DFT results

[HSE06 hybrid DFT] β-MoSi2 in P6222: calculated Eg^dir = 1.141 eV
[PBEsol+D3(BJ)] trigonal GaInSe2 in P-3m1, no. 164: calculated Eg = 0.3 eV
[r2SCAN meta-GGA] B12P6As3BiSb2 in Pm: V/N = 14 A^3/atom
[DFT (PBE)] body-centered cubic tungsten(111) slab, 12.9 Å thick layer: ⟨dNN⟩ = 2.646 angstrom, extent of the slab's atomic coordinates along the surface normal = 11.44 angstrom, minimum distance between any two atoms = 2.509 angstrom
[DFT (PBEsol)] B3 zinc oxide, N atom occupying an O lattice site (NO), x_N = 6.25% (remark: doubtful): total spin magnetic moment of the cell = 0.082 μ_B, maximum local spin moment = 0.022 μ_B
[DFT (PBE)] face-centered cubic gold(311) slab, 12.5 Å thick layer: surface formation energy = 0.9 J/m2 [experiment: Au (Fm-3m): mean surface energy = 1.4 J/m² (solid-vapor)]
[DFT (PBE)] NbWTe4, sheet, under +3% of biaxial strain in its plane: calculated widest DOS gap near the Fermi level EF = 0.675 eV, calculated HOMO-LUMO energy gap ΔEHL = 0.000 eV
[HSEsol] MgFeF4 in Cmmm, (100) surface, 10.0 Å film: maximum local spin moment = 3.465 μ_B
[DFT (PBE)] cubic CoH6Sr2(111) slab in Fm-3m, no. 225, 8.6 Å thick layer: calculated Eg = 0.0 eV
[DFT (PBEsol)] tetragonal CoFe2Ni(100) slab in I-4m2, no. 119, 6.9 Å thick layer: density of states within about 0.2 eV of the Fermi energy = 1.065 states/eV per atom, degree of spin polarisation around EF = -64.13 %, maximum local spin moment = 2.852 μ_B
[SCAN] rhombohedral SbScSe2Te in R3m, no. 160 (remark: doubtful: it includes the strain energy of another functional's geometry): formation energy from the elements = -0.9 eV/atom
[DFT-LDA] full-Heusler MnNi2Sb: unit-cell edge length a = 5.903 angstrom, density ρ = 9.499 g cm⁻³, ⟨dNN⟩ = 2.556 angstrom, minimum distance between any two atoms = 2.556 angstrom [experiment: a = 6.004 Å (L21, 298 K)]
[r2SCAN+rVV10] rhombohedral bismuth in R-3m, no. 166: V/N = 36 A^3/atom [experiment: volume = 35.38 Å³/atom (diffraction)]
[r2SCAN meta-GGA] Ag9Ga2Sn in P-3m1: V/N = 18 A^3/atom
[DFT (PBE)] rhombohedral Ge5Si3Sn2 in R3m, no. 160, C atom occupying a Ge lattice site (CGe) (site 4 of 5), x_C = 5%: unit-cell edge length a = 4.090 angstrom, lattice parameter c = 50.30 angstrom, average distance from the dopant site to its 4 nearest neighbors = 2.158 angstrom, ΔV_atom/V_atom = -3.101 %
[DFT (PBE)] rhombohedral CdO4Zn3 in R3m, no. 160, N atom occupying an O lattice site (NO) (site 4 of 4), x_N = 25%: unit-cell edge length a = 3.300 angstrom, lattice parameter c = 33.59 angstrom, average distance from the dopant site to its 4 nearest neighbors = 2.051 angstrom, ΔV_atom/V_atom = -1.324 %